DFT results

GGA-PBEsol run on L12 ZrPt3 (space group Pm-3m) finished: volume = 16 Å³ per atom [measured: volume = 15.88 Å³/atom (diffraction)]